DFT results

Ge3P4 [P-43m, no. 215] by PET-OMat-S (machine-learned potential) → compression modulus 50 GPa
MgO3Ti [Cmcm, no. 63], in the MgSiO3 lattice by DFT-PBEsol → compression modulus 352 GPa; vs measured: MgO3Ti (R-3): bulk modulus 161 GPa (single crystal, high-pressure single-crystal X-ray diffraction)
Ir8Li3HgGe4 [I4/mmm] by PET-OMAD-S (machine-learned potential) → compression modulus 168 GPa
Ga5ScN6 [Pmm2], on the lattice of Ga5AlN6 by GFN1-xTB (tight binding) → compression modulus 85 GPa
C15 Ir2Sc [Fd-3m, no. 227] by DFT-r2SCAN → compression modulus 237 GPa
Ir2RuSi2 [P-3m1, no. 164] by DFT-r2SCAN → compression modulus 253 GPa
Cd2MnZn4 [I4/mmm, no. 139] by MACE-MPA-0 (machine-learned potential) (remark: not the ground state) → compression modulus 65 GPa
Ag8Ni [I4/mmm, no. 139] by DFT-PBEsol → compression modulus 127 GPa
ordered Ga0.5Al0.5Te [P-6m2, no. 187] by HSE06+D3 → compression modulus 20 GPa
Ca2AgGe2 [C2/m] by MACE-MPA-0 (machine-learned potential) → compression modulus 51 GPa
Ir2Pt3Ni2 [R3m] by MACE-MPA-0 (machine-learned potential) → compression modulus 269 GPa
GeHfO8Zr2 [Cmmm, no. 65] by MACE-MPA-0 (machine-learned potential) → compression modulus 185 GPa